PET-MAD-S 1.6 (machine-learned potential) predicts that Na6SbBi [P-6m2] has an enthalpy of formation of -0.5 eV/atom. DFT (PBEsol) gives Sb10Te3 [R-3m] a calculated E_gap of 0.0 eV. PBE+D3(BJ) predicts that AlPS2Te2 [C2] (+3% (001) biaxial strain) has a cell volume per atom of 29 Å3/atom. SevenNet-l3i5 (machine-learned potential) gives Ba2PCl [R-3m] (+3% (10-10) biaxial strain, out-of-plane dimension fixed) an energy difference ΔE with respect to the unstrained lattice of 11.37 meV/atom and an avg. in-plane stress (+ = tension) of 1.487 GPa. DFT (PBE) predicts that RuCo4Si10 [Immm] (-1.5% (001) biaxial strain) has a maximum distance from Co to its first-shell neighbors of 2.331 Å and a perpendicular strain ε⊥ along the (001) normal of 1.569 %. r2SCAN meta-GGA gives double perovskite strontium copper tellurate (+2.4% (001) biaxial strain) a cell volume per atom of 13 Å3/atom. As measured, unstrained Sr2CuTeO6 (I4/m) has a volume of 12.49 Å³/atom (diffraction). GLLB-SC gives a two-dimensional structure of PbO (lead(II) oxide) (uniaxially strained in-plane by +2.4%, normal to a shortest lattice vector, remaining dimensions unchanged) an electron effective mass m* of 0.46 m_e. PBE+D3(BJ) gives IrPtO4 [P-3m1] (-0.8% biaxial strain in the (0001) plane) a perpendicular strain ε⊥ along the (0001) normal of 0.921 %. rev-vdW-DF2 predicts that ZrSiN2O [Cc] (remark: doubtful) has a directionally averaged hole effective mass (harmonic mean) of 1.931 m_e. PET-OMat-S (machine-learned potential) predicts that Mg2PdZn [P4/mmm] has a min. optical phonon freq. at Γ (imag. as negative) of 97.65 cm^-1. PET-OMat-S (machine-learned potential) gives cubic BaTiO3 [Pm-3m] (-1% biaxial strain in the (001) plane) (remark: without LO-TO splitting) an ω_max(Γ) of 463 cm^-1. Experiment gives unstrained BaTiO3 (P4mm) a highest zone-centre phonon of 519 cm⁻¹ (polycrystal, Raman). MACE-MPA-0 (machine-learned potential) predicts that TiVO4 [I-4m2] (-1.5% (001) biaxial strain) has an energy difference ΔE with respect to the unstrained lattice of 3.491 meV/atom and an avg. in-plane stress (+ = tension) of -3.116 GPa. SevenNet-l3i5 (machine-learned potential) predicts that SnGeS3Se [P1] has a min. optical phonon freq. at Γ (imag. as negative) of 57.06 cm^-1. DFT (PBEsol) predicts that Ru3Al [Immm] has a cell volume per atom of 13 Å3/atom. DFT (PBEsol) gives CdHgSe2 [P4/mmm] a density of electronic states g(E) within roughly 0.2 eV on either side of the Fermi level of 0.344 states/eV per atom and a ⟨vF⟩ of 6.163 10⁵ m/s. DFT-LDA predicts that InGa3As4 [P3m1] has a cell volume per atom of 24 Å3/atom. r2SCAN meta-GGA predicts that K2RbBiI6 [Fm-3m] has an a-axis length of 12.96 Å, a crystal density of 3.457 g/cc and a mean NN distance of 3.401 Å. HSE06@PBE gives AlGaO3 [R3c] (uniaxial strain ε = +0.5% along [0001]) a calculated E_gap of 5.7 eV. Experimentally, AlGaO3 (alloy, R-3c) has a band gap of 6.45 eV (film, XPS energy-loss onset). MACE-MPA-0+D3(BJ) (machine-learned potential) gives CsRbMnHgF6 [P42/mmc] a bulk elastic modulus of 63 GPa. DFT (PBE) predicts that LuYO3 [P3m1] (+2% biaxial strain in the (0001) plane, other dimensions held) has an energy difference ΔE with respect to the unstrained lattice of 12.21 meV/atom and an avg. in-plane stress (+ = tension) of 7.026 GPa. PET-OMat-S (machine-learned potential) predicts that BaAg2Al [R-3m] has an elastic stiffness constant C44 of 9.35 GPa, an isotropic Poisson ratio (VRH) of 0.323, a speed of sound (longitudinal, polycrystalline) of 3.279 km s⁻¹, a transverse acoustic velocity vT in polycrystalline form of 1.677 km s⁻¹ and an elastic-constant Debye temperature TD of 185.6 K. r2SCAN meta-GGA gives TaSi5C5Sn [P3] a density of electronic states g(E) within roughly 0.4 eV on either side of the Fermi level of 0.225 states/eV per atom. DFT (PBEsol) predicts that TaTiRu2Rh2Co2 [Pmmm] (-2.4% (001) biaxial strain) has an a-axis length of 3.601 Å, a b-axis length of 3.691 Å, a lattice parameter c of 7.744 Å, a crystal density of 12.18 g/cc, a mean NN distance of 2.578 Å and a shortest Ta–X distance (X in the first shell) of 2.578 Å. DFT (PBEsol) predicts that PbTi2SnO6 [P4/mmm] (external pressure of 1.5 GPa) has a calculated direct band gap of 1.190 eV.